First-principles data

| Crystal | Symmetry | System | Method | Remark | Result | experiment |
|---|---|---|---|---|---|---|
| TiTaSi4 | P21/m | (010) surface, 5.3 Å film | LDA | - | density of electronic states g(E) within roughly 0.2 eV on either side of the Fermi level 0.484 states/eV per atom | - |
| Ga2AlP3 | Imm2, No. 44 | - | PBE | - | unit-cell edge length a 3.895 angstrom; b-axis lattice constant 11.68 angstrom; length of lattice vector c 5.505 angstrom; density ρ 3.438 g cm⁻³; average nearest-neighbour interatomic distance 2.382 angstrom; mean interatomic distance between gallium and its 4 nearest neighbouring atoms 2.387 angstrom | - |
| Li2AgAl | F-43m, No. 216 | neutral Li vacancy defect (VLi) (next to 4 Ag and 4 Li), vs. pure elements, 32 atoms/cell | MACE-MPA-0 (machine-learned potential) | - | energy of formation 1.2 eV | - |
| ThPb | R-3m, No. 166 | - | r²SCAN | - | V/N 30 Å^3/atom | ThPb (I41/amd): volume = 29.15 Å³/atom (diffraction) |
| FeTeS | P21/c, No. 14 | - | PBE | - | lowest zone-center optical phonon frequency (negative if imaginary) 37.87 cm⁻¹ | - |
| defect chalcopyrite ZnGa2S4 | I-4, No. 82 | neutral S vacancy defect (VS), supercell of 35 atoms | r²SCAN+rVV10 | - | calculated largest eigenvalue gap in the neighborhood of the Fermi level 2.613 eV; calculated occupied-unoccupied gap 2.613 eV | - |
| (11-20)-oriented wurtzite InP surface | - | d_slab = 8.4 Å | r²SCAN+D3(BJ)-ATM | - | ionization energy 5.6 eV | InP (F-43m): ionisation energy = 5.7 eV (sum of gap and electron affinity) |
| chalcopyrite ZnSiAs2 | I-42d, No. 122 | - | PET-OMAD-S+D3(BJ) (machine-learned potential) | - | bulk modulus 79 GPa | - |
| Sn2S3Se | Cm, No. 8 | neutral S-on-Se antisite defect (SSe) (site 2 of 2), supercell of 24 atoms | r²SCAN+D3(BJ) | - | average nearest-neighbor outward relaxation at the defect site -0.021 angstrom; maximum host-atom displacement Δr_max 0.027 angstrom | - |
| (110)-oriented AuCuCd2Pb2 surface | F222, No. 22 | d_slab = 7.1 Å | PBE | - | average nearest-neighbour interatomic distance 2.771 angstrom; film thickness (nucleus to nucleus) 6.407 angstrom; separation of the closest pair of atoms 2.650 angstrom | - |
| (110)-oriented 3C-SiC surface | F-43m, No. 216 | H-capped slab of thickness 10.8 Å | AM05 | doubtful: it includes the strain energy of another functional's geometry | excess energy per unit surface area vs. the bulk and free H2 molecules -0.025 J/m^2 | - |
| rutile WO2 | P42/mnm | - | revPBE | - | density of electronic states g(E) within roughly 0.2 eV on either side of the Fermi level 0.267 states/eV per atom | - |
| (110)-oriented chalcopyrite MgSiAs2 surface | I-42d, No. 122 | d_slab = 8.4 Å | r²SCAN | - | ionization energy 5.4 eV | - |
| (100)-oriented Ti6CN5 surface | C2/m, No. 12 | d_slab = 4.5 Å | SevenNet-0 (machine-learned potential) | - | E_surf 2.7 J/m^2 | - |
| NbWS3Se | P3m1, No. 156 | - | PBE | - | density of electronic states g(E) within roughly 0.4 eV on either side of the Fermi level 0.384 states/eV per atom | - |
| (010)-oriented W2GeSi3 surface | Amm2, No. 38 | d_slab = 6.9 Å | PBEsol | - | work function Φ 4.4 eV | - |
| YLuV2O8 | I-4, No. 82 | - | MS2 | - | calculated bandgap energy 2.9 eV | - |
| LiMgN | Pnma | (001) surface, 7.5 Å film | PBE | - | ionization energy 2.7 eV | - |
| Bi3SbSe3Te3 | Pm, No. 6 | atomically thin sheet, 1L nanosheet | PBEsol+D3(BJ) | doubtful: it includes the strain energy of another functional's geometry | formation enthalpy -0.1 eV atom⁻¹ | - |
| NbP | P63/mmc | - | RPBE | - | density of electronic states g(E) within roughly 0.4 eV on either side of the Fermi level 0.444 states/eV per atom | - |
| CdTiBr3Cl3 | - | atomically thin sheet | AM05 | - | formation enthalpy -1.3 eV atom⁻¹ | - |
| LaRu2P2 | I4/mmm | (101) surface, 7.5 Å film | PBEsol | - | work function Φ 4.7 eV | - |
| TiO2(B) | C2/m, No. 12 | (001) surface, d_slab = 19.0 Å | LDA | doubtful: the k-points may have missed a band edge, or a crossing of bands | ionization energy 7.1 eV | TiO2 (P42/mnm): ionisation energy = 7.57 eV (single crystal, (001) face, UPS work function plus XPS valence-band edge) |
| (11-20)-oriented InAlPAs surface | R3m, No. 160 | d_slab = 6.1 Å | HSE06@PBE | - | electron affinity 4.6 eV | - |
| (010)-oriented TiSi surface | Cmmm, No. 65 | d_slab = 6.2 Å | WC | - | work function Φ 3.6 eV | - |
| wurtzite GaP | P63mc | (10-10) surface, 13.5 Å film | PBE0@PBE | - | electron affinity 3.3 eV | GaP (cubic, F-43m): electron affinity = 4 eV |
| SiSe2 | I-42d | (110) surface, 10.6 Å film | HSE06@PBE | - | electron affinity 3.9 eV | - |
| TaW3CN3 | P3m1 | - | PET-OMat-S (machine-learned potential) | - | Hill shear modulus 217.5 GPa; Young's modulus (Voigt–Reuss–Hill average) 541.6 GPa; C11 636.3 GPa; C12 242.4 GPa; C13 175.9 GPa; C33 725.4 GPa | - |
| NiS | Fm-3m | - | PBEsol | - | formation enthalpy -0.3 eV atom⁻¹ | NiS (α): formation enthalpy = -82 kJ/mol |
| RhCuAl4 | I422 | (100) surface, 12.1 Å film | LDA | - | density of electronic states g(E) within roughly 0.2 eV on either side of the Fermi level 0.443 states/eV per atom | - |
| PtNiGe | Pmmn, No. 59 | - | PBE | - | calculated bandgap energy 0.0 eV | - |
| (11-20)-oriented In2GaP3 surface | P3m1, No. 156 | d_slab = 10.1 Å | HSE06@PBE | - | calculated bandgap energy 1.7 eV | - |